Calculated properties

LDA predicts that AuAlCl4 (R-3m) has a density of electronic states g(E) within roughly 0.2 eV on either side of the Fermi level of 0.611 states/eV per atom.
r²SCAN+rVV10 gives SnMgSe2 (P-6m2) (remark: doubtful) a density of electronic states g(E) within roughly 0.2 eV on either side of the Fermi level of 0.053 states/eV per atom.
PBE predicts that Ruddlesden-Popper Ba₂RuO₄ (+2% uniaxial strain along [100], other dimensions held) has a density of electronic states g(E) within roughly 0.2 eV on either side of the Fermi level of 0.602 states/eV per atom, a strain energy E_s of 3.201 meV per atom and a σ (uniaxial, tension positive) of 3.191 GPa.
LDA (VWN) predicts that β-Co has a density of electronic states g(E) within roughly 0.2 eV on either side of the Fermi level of 1.182 states/eV per atom, an average band velocity magnitude at E_F of 3.631 10⁵ m/s, a spin polarization around the Fermi energy of -69.81 %, a max. atomic spin moment m_s of 1.592 μB, a directionally averaged bare plasma frequency of 7.388 eV and a bulk resistivity × MFP, directional mean of 4.459 10⁻¹⁶ Ω m². In the lab, Co (P63/mmc) shows a plasma energy of 3.97 eV (Drude fit by eye to infrared optical constants) and a product of resistivity and mean free path of 12.2 10⁻¹⁶ Ω m² (film, by Fuchs' model, Fuchs-Sondheimer fit of resistivity against thickness). In the lab, Co (cubic close-packed (fcc), nanocrystalline, Fm-3m) shows an ordered moment of 1.8 μB (film, 21.6 nm, for Co, 300 K, SQUID magnetometry).
PBEsol predicts that CsCu4S3 (P4/mmm) has a density of electronic states g(E) within roughly 0.2 eV on either side of the Fermi level of 0.485 states/eV per atom.
LDA gives a two-dimensional crystal of SbVSe₄ (+1.6% uniaxial strain in its plane, at right angles to a shortest lattice vector) a density of electronic states g(E) within roughly 0.2 eV on either side of the Fermi level of 0.480 states/eV per atom, a max. atomic spin moment m_s of 0.000 μB, a strain energy E_s of 2.139 meV per atom and a 2D uniaxial stress σ (positive in tension) of 0.824 N/m.
PBE gives copper indium oxide (CuInO₂) (R3m) a density of electronic states g(E) within roughly 0.2 eV on either side of the Fermi level of 0.381 states/eV per atom and an average band velocity magnitude at E_F of 1.892 10⁵ m/s.
r2SCAN gives B2 WMo (Pm-3m) a density of electronic states g(E) within roughly 0.2 eV on either side of the Fermi level of 0.479 states/eV per atom, an average band velocity magnitude at E_F of 6.603 10⁵ m/s, a shear modulus (VRH average) of 143.7 GPa, an E_Hill of 371.2 GPa, a second-order elastic constant C11 of 524.2 GPa and a second-order elastic constant C12 of 182.6 GPa.
r²SCAN+rVV10 predicts that CoNiGeSi (P2₁) (-1.5% biaxial strain in the (010) plane, other dimensions held) has a density of electronic states g(E) within roughly 0.2 eV on either side of the Fermi level of 0.428 states/eV per atom.
PBE gives alpha-Ga (at 4 GPa) a density of electronic states g(E) within roughly 0.2 eV on either side of the Fermi level of 0.202 states/eV per atom and an average band velocity magnitude at E_F of 7.802 10⁵ m/s.
LDA gives CdIn₂GeO₆ (P6̄m2) a density of electronic states g(E) within roughly 0.2 eV on either side of the Fermi level of 0.079 states/eV per atom.
PBEsol predicts that HfNbMo2 (P2/m) has a density of electronic states g(E) within roughly 0.2 eV on either side of the Fermi level of 1.055 states/eV per atom and an average band velocity magnitude at E_F of 4.371 10⁵ m/s.
r2SCAN predicts that MnFeCo (I4mm) has a density of electronic states g(E) within roughly 0.2 eV on either side of the Fermi level of 0.732 states/eV per atom, an average band velocity magnitude at E_F of 3.634 10⁵ m/s, a spin polarization around the Fermi energy of -42.78 % and a max. atomic spin moment m_s of 3.135 μB.
PBEsol gives HfWSi (P3m1) a density of electronic states g(E) within roughly 0.2 eV on either side of the Fermi level of 0.478 states/eV per atom, an average band velocity magnitude at E_F of 3.515 10⁵ m/s, a shear modulus (VRH average) of 37.47 GPa, an E_Hill of 104.6 GPa, a second-order elastic constant C11 of 214.6 GPa and a second-order elastic constant C12 of 118.6 GPa.
TPSS gives Hg2PBr (P3m1) a density of electronic states g(E) within roughly 0.2 eV on either side of the Fermi level of 0.275 states/eV per atom and an average band velocity magnitude at E_F of 6.165 10⁵ m/s.
LAK gives cerium cadmium copper oxide (CeCdCuO₄) (I4mm) (+1.5% uniaxial strain along [110]) a density of electronic states g(E) within roughly 0.2 eV on either side of the Fermi level of 0.109 states/eV per atom.